First-principles data

* tetragonal U2RhC2 (I4/mmm, No. 139), (001)-oriented surface, 18.5 Å thin film: DFT (PBEsol) net magnetization 0.37 μB per atom
* monoclinic Co3Pt4Ni2 (C2/m, No. 12), (100)-oriented surface, 7.8 Å thin film: HISS net magnetization 1.16 μB per atom
* GdTiO3 (Pnma): r2SCAN+SOC (remark: doubtful: the cells may be in different spin or electronic states, so their differences needn't come from the stated change) net magnetization 1.59 μB per atom [lab value: net moment 1.2 μB/atom (by magnetometry, on a single crystal)]
* Rb2OsF6 (Fm-3m): r2SCAN-L net magnetization 0.22 μB per atom
* orthorhombic Mg4NiRhCo2Sb4 (I222, No. 23): DFT (r2SCAN) net magnetization 0.26 μB per atom
* tetragonal Fe5PtPd3Ni (P4mm, No. 99), (110)-oriented surface, 7.5 Å thin film: HSE03 net magnetization 1.86 μB per atom
* monoclinic Co2Pt2NiAl (C2/m, No. 12), (010)-oriented surface, 5.5 Å thin film: vdW-DF-cx net magnetization 0.69 μB per atom
* monoclinic SrFeO2Cl (C2/m, No. 12), (100)-oriented surface, 9.5 Å thin film: HSE12s (remark: not the ground state) net magnetization 0.80 μB per atom
* orthorhombic CuMoO4 (copper(II) molybdate) (Cmcm, No. 63), (110)-oriented surface, 4.8 Å thin film: hybrid DFT (HSE06) (remark: doubtful) net magnetization 0.17 μB per atom
* tetragonal SrFeCoSi2 (I-4m2, No. 119), (100)-oriented surface, 7.9 Å thin film: DFT (PBEsol) net magnetization 0.13 μB per atom
* tetragonal Li2EuGeS4 (I-42m, No. 121), (100)-oriented surface, 9.7 Å thin film: DFT (PBEsol) net magnetization 0.88 μB per atom
* Fe2Co2Al7 (C2/m), (100) surface, 8.9 Å film: hybrid DFT (HSE06) net magnetization 0.64 μB per atom
* hexagonal GdOs2 (P63/mmc, No. 194): DFT (r2SCAN) net magnetization 2.26 μB per atom [lab value: saturation moment per atom 2.24 μB]
* cubic CoPt3Al4 (Im-3m, No. 229): DFT-LDA net magnetization 0.08 μB per atom
* orthorhombic FeNi4Al3 (Cmmm, No. 65): DFT (r2SCAN) (remark: not the ground state) net magnetization 0.49 μB per atom
* trigonal Co2Pd3Ni (P3m1, No. 156), (11-20)-oriented surface, 5.3 Å thin film: DFT (PBEsol) net magnetization 0.89 μB per atom